DFT results

With DFT-r2SCAN, we obtain for tetragonal DyIn3Rh4 (I4/mmm, tetragonal) an average volume per atom of 17.1 Å³/atom. Calculations on GeSbI2 (P3m1) with DFT-r2SCAN yield an average volume per atom of 37.3 Å³/atom. With r2SCAN+rVV10, we obtain for monoclinic Bi4Na5Se9 (C2/m, monoclinic) an average volume per atom of 26.0 Å³/atom. Calculations on ZrTiGe (P4/nmm) (no spin) with DFT-r2SCAN yield an average volume per atom of 18.1 Å³/atom. With DFT-r2SCAN, we obtain for orthorhombic barium metaniobate (Amm2, orthorhombic) an average volume per atom of 14.4 Å³/atom. As measured, BaNb2O6 (P21/c) has a volume of 13.86 Å³/atom (diffraction). With DFT-r2SCAN, we obtain for cubic CoHNi3 (Pm-3m, cubic) an average volume per atom of 9.0 Å³/atom. Calculations on 3R-CuLaO2 with r2SCAN+D4 yield an average volume per atom of 18.0 Å³/atom. As measured, it has a volume of 18.10 Å³/atom (diffraction). With DFT-r2SCAN, we obtain for tetragonal GeS4Zn2 (I-4, tetragonal) an average volume per atom of 20.7 Å³/atom. Calculations on monoclinic Be2H2O12S3 (C2, monoclinic) with DFT-PBE yield an average volume per atom of 12.2 Å³/atom. Calculations on irarsite (AsIrS) (P2_13, cubic) with DFT-r2SCAN yield an average volume per atom of 16.4 Å³/atom. With DFT-r2SCAN, we obtain for trigonal Ba4Cu2S3 (P-3m1, trigonal) an average volume per atom of 30.4 Å³/atom. With r2SCAN+U, we obtain for tetragonal F6Ni2Pb (P4_2/mnm, tetragonal) an average volume per atom of 13.6 Å³/atom. Calculations on (NS2F4)(AsF6) (P21) with DFT-r2SCAN yield an average volume per atom of 16.0 Å³/atom. As measured, (NS2F4)(AsF6) (Pbca) has a volume of 15.87 Å³/atom (diffraction). Calculations on trigonal LiSe2V (P-3m1, trigonal) with r2SCAN+rVV10 yield an average volume per atom of 18.3 Å³/atom. Calculations on Ra2GdBiO6 (P4/mmm) with DFT-r2SCAN yield an average volume per atom of 16.9 Å³/atom. Calculations on rhombohedral BaNb2O11V2 (R-3m, rhombohedral) with DFT-r2SCAN yield an average volume per atom of 15.7 Å³/atom.